formula	case	theory	volume per atom [Å^3/atom]	observed
CaCu5-type YCo5	+1.5% uniaxial strain along [11-20]	PET-OMat-S (machine-learned potential)	14	unstrained YCo5 (P6/mmm): volume = 14.06 Å³/atom (diffraction)